Fe in Fm-3m, No. 225 was studied in rVV10, where its magnetic moment equals 0.98 Bohr magnetons per atom. Experimentally, Fe (Im-3m) has a saturation moment per atom of 2.218 μB (0 K). Within PBEsol, Fe₂CoNi in P4/mmm, No. 123 (-3% biaxial strain in the (110) plane) is found to have a magnetic moment of 1.90 Bohr magnetons per atom. Within HSE12s, BaCoC₂O₆ in R-3m, No. 166 (spins alternating (10-11) planes) is found to have a magnetic moment of 0.00 Bohr magnetons per atom. Within HSEsol, Co₂AlSi in Fm-3m, No. 225 (spins ferromagnetic) is found to have a magnetic moment of 0.34 Bohr magnetons per atom. Within r²SCAN+rVV10, Fe2Rh3Pt2 in C2/m (on the lattice of Ir2Rh3Pt2) is found to have a magnetic moment of 1.32 Bohr magnetons per atom. BaYMn4P4 in P4/mmm (at 3 GPa) was studied in PBEsol, where its magnetic moment equals 0.52 Bohr magnetons per atom. Within r²SCAN, Rb₂AuNiF₆ in Fm-3m, No. 225 (on the lattice of Rb2AgNiF6) is found to have a magnetic moment of 0.10 Bohr magnetons per atom. MgMn2Hg2Te5 in Cm (spins ferromagnetic) was studied in PBEsol, where its magnetic moment equals 1.00 Bohr magnetons per atom. L10 CoNi in P4/mmm (started as P4/mmm) was studied in WC, where its magnetic moment equals 1.15 Bohr magnetons per atom. Experiment gives Co0.5Ni0.5 (alloy, Fm-3m) a saturation moment per atom of 1.14 μB. Within HSE06, Ni₃In in P6₃/mmc, No. 194 (-2.4% uniaxial strain along [0001], other dimensions held) (remark: doubtful: the cell isn't fully relaxed) is found to have a magnetic moment of 0.40 Bohr magnetons per atom. Within SOGGA, MnPt₇Si₂ in I4/mmm, No. 139 (-3% uniaxial strain along [001], other dimensions held) is found to have a magnetic moment of 0.42 Bohr magnetons per atom. Within r²SCAN, Ba3Sc2Cr2As2O5 in I4/mmm is found to have a magnetic moment of 0.00 Bohr magnetons per atom. Within TM, CuMoFe2Pt4 in P4/mmm (+1.5% biaxial strain in the (001) plane) is found to have a magnetic moment of 0.88 Bohr magnetons per atom. cubic SrVO3 in Pm-3m was studied in r²SCAN+rVV10, where its magnetic moment equals 0.20 Bohr magnetons per atom. EuCd₂P₂ in P-3m1, No. 164 was studied in LDA, where its magnetic moment equals 1.40 Bohr magnetons per atom. As measured, EuCd2P2 (P-3m1) has a saturation moment per atom of 1.38 μB (trigonal CaAl2Si2-type, 1.8 K, magnetometry). Zr₂PdMn₃Al₂ in P3m1, No. 156 (+1.6% biaxial strain in the (10-10) plane, other dimensions held) was studied in HSE06, where its magnetic moment equals 1.29 Bohr magnetons per atom. Within r²SCAN, Fe₇Co in Fm-3m, No. 225 is found to have a magnetic moment of 2.67 Bohr magnetons per atom. Within PBEsol, magnetite (Fe₃O₄) (+2% uniaxial strain along [110], other dimensions held) is found to have a magnetic moment of 0.57 Bohr magnetons per atom. Experimentally, unstrained Fe3O4 (inverse spinel, Fd-3m) has a saturation moment per atom of 0.586 μB (low temperature). HfTiVS₆ in P3m1, No. 156 (on the lattice of HfTiVSe6) was studied in vdW-DF-C09, where its magnetic moment equals 0.11 Bohr magnetons per atom. Sr3TiFe2O9 in P4/mmm (+1.6% uniaxial strain along [110]) was studied in PBEsol+SOC, where its magnetic moment equals 0.45 Bohr magnetons per atom. Within PBEsol, Na₂ScCrO₄ in P2/m, No. 10 is found to have a magnetic moment of 0.38 Bohr magnetons per atom. Ti₃Co₁₃ in P-6m2, No. 187 (at 4 GPa) was studied in PBEsol, where its magnetic moment equals 0.88 Bohr magnetons per atom. TaMnRu₆ in P4/mmm, No. 123 was studied in PBEsol, where its magnetic moment equals 0.11 Bohr magnetons per atom. WNi4Al in F-43m (on the lattice of WMn4Al) was studied in HSE06 (remark: doubtful), where its magnetic moment equals 0.90 Bohr magnetons per atom. CsUAuSe₃ in Cmcm, No. 63 was studied in TM, where its magnetic moment equals 0.33 Bohr magnetons per atom. Within PBEsol, AmI₂ in P2₁/c, No. 14 is found to have a magnetic moment of 2.33 Bohr magnetons per atom. Within PBEsol, Ba₂IrNiO₆ in Fm-3m, No. 225 (remark: doubtful) is found to have a magnetic moment of 0.49 Bohr magnetons per atom. Within r²SCAN, VMnCoPt in Pmmm, No. 47 (remark: doubtful) is found to have a magnetic moment of 0.70 Bohr magnetons per atom. FeRhPdMn in I-4m2, No. 119 was studied in PBEsol, where its magnetic moment equals 0.04 Bohr magnetons per atom. GdGaO3 in Pm-3m was studied in mBEEF, where its magnetic moment equals 1.40 Bohr magnetons per atom. Fe₃ZnCd₂ in P4/mmm, No. 123 was studied in TASK, where its magnetic moment equals 1.40 Bohr magnetons per atom. Within BEEF-vdW, OsAlO₄ in P2₁/c, No. 14 is found to have a magnetic moment of 0.13 Bohr magnetons per atom.